- (010)-oriented RbInP surface in C2/m, monoclinic, 4.2 Å film: optB88-vdW theoretical band gap 0.34 eV
- rock-salt sodium hydride: LDA volume 12.9 Å³/atom [lab value: volume 14.53 Å³/atom (diffraction)]
- Cs3Au2I in P4/mmm, neutral Au vacancy, 24-atom cell: PBEsol theoretical widest gap near the Fermi level 1.778 eV, theoretical gap between filled and empty levels 0.000 eV
- MgHf2In3 in Cmmm, orthorhombic: HISS density of states within about 0.4 eV of the Fermi level 0.279 states/eV per atom